[BLYP] KCdP (space group P4/nmm): mean atomic volume = 28 Å³/atom
[vdW-DF2] Au2MgSiS4 (space group Pmn21): mean atomic volume = 24 Å³/atom
[TM] PdB4 (space group R-3m): mean atomic volume = 8 Å³/atom
[r²SCAN] B3PAsSb (space group P3m1): mean atomic volume = 14 Å³/atom
[r²SCAN] Hf2ZrSeS5 (space group Cm): mean atomic volume = 23 Å³/atom
[r2SCAN-L] LiAgO (space group Cmmm): mean atomic volume = 12 Å³/atom
[MACE-MPA-0 (machine-learned potential)] Cd2SnO4 (space group Pbam): mean atomic volume = 13 Å³/atom [lab value: volume = 12.51 Å³/atom (diffraction)]
[rVV10] Nb4Se7S (space group P3m1): mean atomic volume = 22 Å³/atom
[OFR2] MgAl2O4 spinel (space group Fd-3m): mean atomic volume = 9 Å³/atom [lab value: volume = 9.87 Å³/atom (diffraction)]
[AM05] CoNi2Ga3 (space group P4/mmm): mean atomic volume = 12 Å³/atom
[HSE12s] Ba4Mg4Cu3Ag (space group I4mm): mean atomic volume = 32 Å³/atom
[GGA-PBEsol] LiYOS (space group P4/nmm): mean atomic volume = 15 Å³/atom